| compound | space group | system | functional | remark | mean atomic volume [Å3/atom] | measured |
|---|---|---|---|---|---|---|
| WTiN | Pmn21 | - | PET-OMat-S (machine-learned potential) | - | 12.2 | - |
| IrCoNi2Si4 | Pm | - | DFT (PBEsol) | - | 12.4 | - |
| PbBaZr2O6 | P4/mmm | uniaxially strained by +2% along [100] | DFT (PBE) | - | 15.1 | - |
| rock salt HgS | Fm-3m | under 4 GPa pressure | PBEsol+D3(BJ)+SOC | - | 18.8 | HgS (F-43m) at ambient pressure: volume 25.05 Å³/atom (diffraction) |
| FeNiGe2 | Pmc21 | (001) in-plane biaxial strain of -1.5% | PET-OMat-S (machine-learned potential) | - | 13.2 | - |
| Pt2NCl | P-4m2 | (001) in-plane biaxial strain of +0.8% | DFT (PBEsol) | - | 15.1 | - |
| AuO2 | Fd-3m | - | WC | - | 15.8 | - |
| NaSi | I41/acd | - | SevenNet-l3i5 (machine-learned potential) | doubtful: it relaxed to a cell whose proportions differ from the given one's by over 8% | 28.7 | NaSi (C2/c): volume 24.23 Å³/atom (293 K, diffraction) |
| MoW3 | P2/m | - | EAM (force field) | - | 15.9 | - |
| PbCdS2O6 | Pm | uniaxially strained by +1% along [001] | DFT-LDA | - | 12.7 | - |
| In3PAs2 | P3m1 | - | DFT (PBE) | - | 28.6 | - |
| CuAlO2 | I-42d | (001) in-plane biaxial strain of +2.4% | SevenNet-0 (machine-learned potential) | - | 11.6 | unstrained CuAlO2 (R-3m): volume 10.04 Å³/atom (diffraction) |